DFT results

According to HSE06+D3(BJ), GeGaSbSe [P3m1, no. 156] has a calculated direct band gap of 0.466 eV and a harmonic mean of the directional hole effective masses of 0.156 m0.

According to SCAN+rVV10, Al<sub>5</sub>PAs<sub>3</sub>Sb [Imm2, no. 44] has a calculated direct band gap of 1.363 eV.

At the rSCAN level, NbRhGe [F-43m, no. 216] (under uniaxial strain of +1.5% in the [110] direction, other dimensions fixed) shows a calculated direct band gap of 1.187 eV.

According to HSE06, LaHfNbO<sub>6</sub> [P-31c, no. 163] (-0.5% isotropic strain within the (0001) plane) has a calculated direct band gap of 5.431 eV.

At the LDA level, dilithium peroxide [P-62m, no. 189] (pressurized to 9 GPa) shows a calculated direct band gap of 2.814 eV. Experiment gives LiO (P63/mmc) at ambient pressure an optical gap of 3.0 eV (powder, 295 K, UV/Vis diffuse reflectance).

According to r2SCAN0, lead metatantalate [P4/mmm, no. 123] (under uniaxial strain of +2.25% in the [001] direction, other dimensions fixed) has a calculated direct band gap of 4.748 eV.

According to PBEsol, KSrI<sub>3</sub> [Cmcm, no. 63] (pressurized to 8 GPa) has a calculated direct band gap of 3.170 eV.

At the PBEsol level, CsK<sub>2</sub>Au<sub>3</sub>Bi<sub>2</sub> [R-3m, no. 166] shows a calculated direct band gap of 0.769 eV.

According to LC-ωPBE, TiSn<sub>3</sub>C<sub>4</sub> [P3m1, no. 156] has a calculated direct band gap of 7.443 eV.

At the rSCAN level, ZrIrSb [F-43m, no. 216] shows a calculated direct band gap of 2.087 eV. As measured, it has a smallest direct gap of 1.9 eV (powder, diffuse reflectance).

According to HSE06, Be<sub>3</sub>ZnS<sub>3</sub>Se [P3m1, no. 156] has a calculated direct band gap of 4.577 eV.

At the optB88-vdW level, ScSnSbTe4 [R3m] shows a calculated direct band gap of 0.530 eV.

At the SCAN0 level, Sr2YNbO6 [C2/m] shows a calculated direct band gap of 5.998 eV. Measurements on Sr2YNbO6 (P21/c) find a band gap of 3.9 eV (powder, diffuse reflectance).

According to TASK, CdAl<sub>4</sub>P<sub>4</sub>Te [R3m, no. 160] (uniaxial [11-20] strain of -2%) has a calculated direct band gap of 2.065 eV.

According to vdW-DF3-opt1, InGa<sub>5</sub>P<sub>5</sub>Sb [P3m1, no. 156] (remark: doubtful: the gap is so narrow that the bands may be crossed or inverted) has a calculated direct band gap of 0.034 eV.

At the rVV10 level, Hf3TeSe5 [P31m] shows a calculated direct band gap of 1.075 eV.

According to PBEsol, HRhS2 [Pmn21] has a calculated direct band gap of 0.423 eV.

At the DSH level, TlGeGaF<sub>6</sub> [P3, no. 143] shows a calculated direct band gap of 7.966 eV.

At the M06-2X level, Al5P2As2Sb [Imm2] (at 4 GPa) shows a calculated direct band gap of 3.718 eV.

According to r2SCANh, AgZnVSO<sub>3</sub> [P1, no. 1] has a calculated direct band gap of 2.689 eV.

At the r2SCAN+D3(BJ) level, MgSnBr<sub>6</sub> [R-3, no. 148] (+3% isotropic strain within the (0001) plane) shows a calculated direct band gap of 1.585 eV.

According to HSE06, Li<sub>5</sub>H<sub>4</sub>F [C2/m, no. 12] has a calculated direct band gap of 5.296 eV.

According to HSE06+D3(BJ), BiSc<sub>3</sub>S<sub>2</sub>Te<sub>4</sub> [R3m, no. 160] has a calculated direct band gap of 1.709 eV.

At the DSH level, Sn3Ge2S10 [P-3m1] (-2.4% biaxial strain in the (0001) plane, other dimensions held) shows a calculated direct band gap of 2.142 eV.